[PBEsol] NaNO2 (Imm2), +2.25% shear strain between [010] and [100]: bulk modulus = 27 GPa [expt.: unstrained NaNO2 (Imm2): bulk modulus 21.9 GPa (single crystal, X-ray diffraction in a diamond anvil cell)]
[PBEsol] rock-salt FNa: bulk modulus = 50 GPa [expt.: bulk modulus 51.4 GPa (4.2 K)]
[PBEsol] hcp K: bulk modulus = 4 GPa [expt.: K (Im-3m): bulk modulus 3.2 GPa (isothermal)]
[PBEsol] m-LaNbO₄, under 12 GPa: bulk modulus = 187 GPa [expt.: LaNbO4 (C2/c): bulk modulus 111 GPa (high-pressure study to 3.3 GPa)]
[PBEsol] GaInN₂ (R3m, No. 160), -1.5% [0001] uniaxial strain: bulk modulus = 161 GPa
[PET-OMat-S (machine-learned potential)] CoCuIn2 (Fm-3m): bulk modulus = 101 GPa
[SCAN] BeZnS2 (P-4m2): bulk modulus = 90 GPa
[PET-MAD-S 1.6 (machine-learned potential)] Mo₂Ti (I4/mmm, No. 139): bulk modulus = 162 GPa
[r²SCAN] TaTiAl2 (P4/mmm), 1 + 1 superlattice: bulk modulus = 143 GPa
[PBEsol] HfPtSi (F4̄3m, No. 216): bulk modulus = 175 GPa
[PBEsol] rock-salt AsSc (Fm3̄m, No. 225), under 10 GPa: bulk modulus = 131 GPa
[PBEsol] CaZn2P2 (P-3m1): bulk modulus = 75 GPa
[LDA] C15 HfNi2 (Fd-3m): bulk modulus = 215 GPa
[PET-OMat-S (machine-learned potential)] NaLi2As (Fm-3m): bulk modulus = 33 GPa
[AM05] Hf (P6/mmm, No. 191): bulk modulus = 115 GPa [expt.: Hf (P63/mmc): bulk modulus 108.9 GPa (298 K)]
[PBEsol] rock-salt BaS: bulk modulus = 47 GPa [expt.: bulk modulus 55.6 GPa]
[PBEsol] Ga₂Li₃ (R3̄m, No. 166): bulk modulus = 41 GPa
[PET-OMat-S+D3(BJ) (machine-learned potential)] ScInN2 (R3m): bulk modulus = 133 GPa
[PET-OMAD-S (machine-learned potential)] HgS (P6₃mc, No. 186): bulk modulus = 59 GPa [expt.: HgS (cinnabar, P3121): bulk modulus 19.4 GPa (powder, compressibility data)]
[PBEsol] rhombohedral KNbO₃: bulk modulus = 135 GPa [expt.: KNbO3 (Amm2): bulk modulus 142 GPa (high-pressure X-ray diffraction)]
[PET-OMAD-S (machine-learned potential)] B2 AgCd: bulk modulus = 90 GPa
[PBEsol] B₆NbZr₂ (R3̄m, No. 166): bulk modulus = 267 GPa
[r²SCAN] AlCuIr (P3m1, No. 156): bulk modulus = 194 GPa
[PBEsol] GaIn₂P₃ (P3m1, No. 156): bulk modulus = 71 GPa